Simulation summary

With PW91, we obtain for orthorhombic HfZrO₄ (HZO) (Cmmm) a lowest optical phonon frequency at Γ (imaginary shown as negative) of 96.42 cm^-1.

Calculations on tetragonal Fe₃Co₃Zn₂C₂ (P4mm) (+2% biaxial strain in the (001) plane) with r²SCAN yield a near-Fermi-level density of states (DOS, window half-width ≈ 0.2 eV) of 0.662 states/eV per atom, a spin polarization P close to the Fermi level of -49.18 % and a maximum spin magnetic moment on a single atom of 2.362 μB.

With r²SCAN, we obtain for rhombohedral Ti₂SiN (R3̄m) (+0.75% biaxial strain in the (11-20) plane) a unit-cell edge length c of 19.68 Å, a density ρ of 4.520 g/cm3, an average nearest-neighbor distance of 2.240 Å, a minimum first-shell coordination distance d_min of Si of 2.721 Å, a distance from Si to its farthest first-shell neighbor of 2.996 Å and a strain perpendicular to the (112̄0) plane of -0.696 %.

With GGA-PBEsol, we obtain for trigonal TaCo₄Al (P3̄m1) (spins ferromagnetic) a formation energy of -0.27 eV atom⁻¹.

With GGA-PBE, we obtain for Na2CuNbO4 (P-6m2) (at 3 GPa) a ΔV/V0 of -5.043 %.

Calculations on rhombohedral FeCo₃S₈ (R3̄) (-1% biaxial strain in the (0001) plane) with HSEsol yield a net magnetization of 0.25 μB/atom.

With GGA-PBEsol, we obtain for orthorhombic MnFePtCo (Pmmm) (remark: doubtful: the average over energy may be far from the value at the Fermi level itself, and can even change the other way) a near-Fermi-level density of states (DOS, window half-width ≈ 0.4 eV) of 1.208 states/eV per atom.

Calculations on rhombohedral Cu₃TeS₃Cl (R3m) (-0.5% biaxial strain in the (11-20) plane) with GGA-PBE yield a lattice parameter along the a axis of 7.421 Å, a unit-cell edge length c of 10.27 Å, a density ρ of 4.556 g/cm3, an average nearest-neighbor distance of 2.327 Å, a minimum first-shell coordination distance d_min of Cu of 2.282 Å and a distance from Cu to its farthest first-shell neighbor of 2.472 Å. As measured, unstrained Cu3TeS3Cl (R3m) has a = 7.361, c = 10.401 Å (293 K, diffraction).

Calculations on trigonal ScGaAl₄N₆ (P3m1) with SevenNet-0 (machine-learned potential) yield a mean atomic volume of 11.4 Å^3/atom.

Calculations on monoclinic Mn₃FeF₁₀ (P2₁/c) with PBE+U yield a formation energy of -2.82 eV atom⁻¹.

Calculations on hexagonal Na₂GaBC₂ (P6̄m2) with GGA-PBEsol yield a unit-cell edge length c of 8.606 Å and a density ρ of 3.347 g/cm3.

Calculations on TiSn3S6Se2 (Cm) (-2.4% biaxial strain in the (001) plane) with PET-MAD-S 1.6+D3(BJ) (machine-learned potential) yield a mean atomic volume of 22.3 Å^3/atom.

With r²SCAN, we obtain for CdSiAs2 (P3m1) (at 3 GPa) a near-Fermi-level density of states (DOS, window half-width ≈ 0.2 eV) of 0.318 states/eV per atom and an average electron speed at the Fermi level of 4.211 10⁵ m/s.

With SevenNet-0 (machine-learned potential), we obtain for cubic Te (tellurium) (Pm3̄m) a ΘD (elastic) of 105.3 K. As measured, Te (P3121) has a Debye temperature of 153 K (low-temperature value).

With r²SCAN, we obtain for orthorhombic Sr₂OI₂ (Cmmm) a formation energy of -2.27 eV atom⁻¹.

Calculations on orthorhombic Cd₄ZnTe₅ (Imm2) (-1% biaxial strain in the (001) plane) with PET-OMAD-S (machine-learned potential) yield an energy relative to the unstrained structure of 0.908 meV/atom and an average of the two in-plane principal stresses (tension taken as positive) of -0.445 GPa.

Calculations on BTaC2 (P3m1) (on the lattice of BVC2) with GGA-PBE yield a near-Fermi-level density of states (DOS, window half-width ≈ 0.2 eV) of 0.368 states/eV per atom.

With PBE+D3(BJ), we obtain for hexagonal MoReS₃Se (P6̄m2) (+1% biaxial strain in the (0001) plane) a lattice parameter along the a axis of 3.169 Å, a unit-cell edge length c of 24.50 Å, a density ρ of 7.127 g/cm3, an average nearest-neighbor distance of 2.421 Å, a minimum first-shell coordination distance d_min of S of 2.365 Å and a distance from S to its farthest first-shell neighbor of 2.406 Å.

With DFT-LDA, we obtain for hexagonal TiP (titanium phosphide) (P6₃/mmc) (remark: doubtful) a formation energy of -1.19 eV atom⁻¹. Measurements on it find a formation enthalpy of -283 kJ/mol, or -1.47 eV/atom (hexagonal, 298 K).

Calculations on cubic barium stannate with rigid-ion Morse (force field) yield a bulk modulus B0 of 154 GPa. When it is measured, the bulk modulus is 145.87 GPa (ceramic, 298 K, 95% dense, derived from measured E and G).

Calculations on tetragonal ZrTiSe₄ (P4̄m2) with WC yield a mean atomic volume of 22.0 Å^3/atom. When ZrTiSe4 (P2/m) is measured, the volume is 23.13 Å³/atom (diffraction).

With PET-OMAD-S (machine-learned potential), we obtain for Pb3C2Ge (P3m1) a mean atomic volume of 22.0 Å^3/atom.

With PET-OMAD-S (machine-learned potential), we obtain for tetragonal Pb₂ZrNbO₆ (P4/mmm) (-1.2% uniaxial strain along [100]) an energy relative to the unstrained structure of 0.758 meV/atom and a uniaxial stress σ (positive in tension) of -1.515 GPa.

Calculations on rhombohedral SrGeO₃ (strontium germanate) (R32) (at 10 GPa) with DFT-LDA yield a harmonic average of the effective mass of holes over crystal directions of 2.101 mₑ.

With SevenNet-l3i5 (machine-learned potential), we obtain for rhombohedral NaCu₃O₂ (R3̄m) a lowest optical phonon frequency at Γ (imaginary shown as negative) of -36.67 cm^-1.

Calculations on TiSn2Se6 (R-3) (-1.5% biaxial strain in the (0001) plane) with vdW-DF2 yield a mean atomic volume of 28.3 Å^3/atom.

With GGA-PBEsol, we obtain for tetragonal LuSi₂NbO₈ (I4̄m2) (remark: doubtful: it includes the strain energy of another functional's geometry) a formation energy of -3.00 eV atom⁻¹.

Calculations on B1-molybdenum mononitride (Fm3̄m) with r²SCAN+D3(BJ) yield a mean atomic volume of 10.0 Å^3/atom. In the lab, MoN (P63mc) shows a volume of 10.01 Å³/atom (diffraction).

With DFT-LDA, we obtain for rhombohedral CdHgTe₂ (R3m) (-1% uniaxial strain along [1-100]) an energy relative to the unstrained structure of 0.416 meV/atom and a uniaxial stress σ (positive in tension) of -0.402 GPa.

Calculations on rhombohedral TaNbMn₂Ru₄ (R3̄m) (-1% biaxial strain in the (0001) plane) with GGA-PBE yield a net magnetization of 1.02 μB/atom.

With GGA-PBE, we obtain for tetragonal ScSi₂TaO₈ (I4̄m2) an electron effective mass of 1.82 mₑ.

Calculations on monoclinic Pb₅Ge₇ (C2) with r²SCAN yield a density ρ of 8.221 g/cm3, an average nearest-neighbor distance of 2.736 Å, a lattice parameter along the a axis of 9.447 Å, a b-axis length of 9.364 Å, a unit-cell edge length c of 7.060 Å and a conventional-cell β of 92.36 degrees.